Computed values

crystal  symmetry  system  method  remark  result  expt.
Hf2 N5 Ti3  C2/m, monoclinic  +0.75% uniaxial strain along [001]  r2SCAN  -  cell volume per atom 10.5 A^3/atom  -
HfZrSn3S5Se5  P3m1  -  PBE+D3(BJ)  -  formation energy -0.89 eV atom⁻¹  -
KLaTi2O6  Amm2  +1% uniaxial strain along [100]  MACE-MPA-0 (machine-learned potential)  -  cell volume per atom 12.3 A^3/atom  -
Si-II  -  -  r2SCAN  -  cell volume per atom 15.3 A^3/atom  Si (Fd-3m): volume 20.02 Å³/atom (diffraction)
Ge1 O4 Si1  Cmmm, orthorhombic  -  WC  -  CBM effective mass 0.34 mₑ  -
tetragonal Cu$_2$CdGeSe$_4$  -  +1.5% biaxial strain in the (110) plane  r2SCAN  -  lattice parameter a 5.786 Å; cell length c 11.25 Å; ρ$_{calc}$ 5.539 g/cc; average nearest-neighbor distance ⟨d$_{NN}$⟩ 2.451 Å; shortest center-to-vertex distance in the Se coordination polyhedron 2.415 Å; maximum distance from Se to its first-shell neighbors 2.686 Å  unstrained Cu2CdGeSe4 (stannite, I-42m): a = 5.749, c = 11.056 Å (300 K); unstrained Cu2CdGeSe4 (α, stannite type, I-42m): density 5.45 g/cm³
Hf5Al2C3  R-3m  -  SevenNet-0 (machine-learned potential)  -  elastic modulus C$_{44}$ 60.30 GPa  -
In1 N1 O4  P3$_2$21, trigonal  -  PBE  doubtful  hole effective mass (harmonic mean over directions) 7.569 mₑ  -
Hg1 Nb1  Pmma, orthorhombic  -  PBEsol  -  D(E) averaged from about 0.2 eV below to about 0.2 eV above E$_F$ 0.842 states/eV per atom; avg. Fermi velocity v$_F$ 3.254 10⁵ m/s  -
BaAl2ZrO6  R32  -  PBE  -  computed lowest direct bandgap 3.109 eV  -
Al2 Co1 Ru1  P4/mmm, tetragonal  -  r2SCAN  -  D(E) averaged from about 0.2 eV below to about 0.2 eV above E$_F$ 0.437 states/eV per atom; avg. Fermi velocity v$_F$ 4.923 10⁵ m/s  -
Hg1 N2 Sn1  R3m, rhombohedral  +1.2% uniaxial strain along [11-20]  PET-MAD-S 1.6 (machine-learned potential)  -  energy relative to the unstrained structure 0.628 meV per atom; axial stress under uniaxial loading (tensile positive) 0.964 GPa  -
Bi1 Sb1  P6$_3$/mmc, hexagonal  -  MS2  -  cell volume per atom 31.4 A^3/atom  -
Ba1 Cu1 F4  Cmc2$_1$, orthorhombic  -1% uniaxial strain along [001]  PBEsol  -  maximum distance from Cu to its first-shell neighbors 2.175 Å; average strain perpendicular to the loading direction 0.326 %  -
Ge2 Sn1 Te3  Cm, monoclinic  -  HSE06@PBE  -  computed band-gap energy 0.70 eV  -
In1 Li1  R$\bar{3}$m, rhombohedral  -  LAK  doubtful: it includes the strain energy of another functional's geometry  formation energy -0.18 eV atom⁻¹  -
Co4Al3Fe  P4/mmm  +2% biaxial strain in the (100) plane  PW91  -  D(E) averaged from about 0.2 eV below to about 0.2 eV above E$_F$ 0.356 states/eV per atom; spin polarization around the Fermi energy 44.94 %; maximum spin magnetic moment on a single atom 2.825 Bohr magnetons  -
O6 Pb2 Sn1 Ti1  P4/mmm, tetragonal  -  PBEsol  -  hole effective mass (harmonic mean over directions) 0.466 mₑ  -
low quartz (SiO$_2$)  -  -2.4% uniaxial strain along [0001]  PBE  -  static dielectric constant ε$_0$ 4.6  unstrained SiO2 (quartz, P3121): static permittivity 4.58 (single crystal, thickness direction of transducer element)
grattarolaite (Fe$_3$PO$_7$)  R3m, rhombohedral  +1.2% biaxial strain in the (0001) plane  PBE  not the ground state  cell volume per atom 12.5 A^3/atom  unstrained Fe3PO7 (R3m): volume 11.54 Å³/atom (diffraction)
Sr2TiRuO6  P4/mmm  -  PBE  -  lattice parameter a 5.614 Å; cell length c 3.889 Å; ρ$_{calc}$ 5.693 g/cc; average nearest-neighbor distance ⟨d$_{NN}$⟩ 2.120 Å; shortest center-to-vertex distance in the Ru coordination polyhedron 1.945 Å; maximum distance from Ru to its first-shell neighbors 2.004 Å  -
Ge1 In2 O7 Si1  Cm, monoclinic  -2.25% biaxial strain in the (001) plane, other dimensions held  PBEsol  doubtful  energy relative to the unstrained structure 12.10 meV per atom  -
C1 Ge1 Si2  R3m, rhombohedral  -  PBEsol  -  cell volume per atom 15.7 A^3/atom  -
Ge5 Pb1 Si4  Imm2, orthorhombic  -  PBEsol  doubtful  D(E) averaged from about 0.2 eV below to about 0.2 eV above E$_F$ 0.054 states/eV per atom  -
Zr9Mn4P  Cmcm  -  PBE  -  magnetic moment per atom 0.02 μ_B/atom  -
Al5 In3 N8  Pm, monoclinic  on the lattice of Ga3Al5N8  PBEsol  -  static dielectric constant ε$_0$ 9.0  -
Mo1 Si6 W2  Immm, orthorhombic  -  PBEsol  doubtful: it includes the strain energy of another functional's geometry  formation energy -0.49 eV atom⁻¹  -
Cd2 Mg1 Se3  P3m1, trigonal  -  PBE  -  CBM effective mass 0.11 mₑ  -
Cs2AgSbCl6 double perovskite  Fm-3m  +2% biaxial strain in the (110) plane  WC  -  computed lowest direct bandgap 2.168 eV  -
Cu1 Mg1 S2  P$\bar{4}$m2, tetragonal  -  PET-OMat-S (machine-learned potential)  -  formation energy -0.70 eV atom⁻¹  -
Ge1 O6 Si2  C2, monoclinic  on the lattice of SnSi2O6  mBJ  -  computed band-gap energy 6.53 eV  -
C4 Ta1 Ti4 W3  Cm, monoclinic  +3% biaxial strain in the (001) plane  r2SCAN  -  lattice parameter a 10.89 Å; length of lattice vector b 6.076 Å; cell length c 5.922 Å; ρ$_{calc}$ 10.18 g/cc; average nearest-neighbor distance ⟨d$_{NN}$⟩ 2.117 Å; shortest center-to-vertex distance in the C coordination polyhedron 2.080 Å  -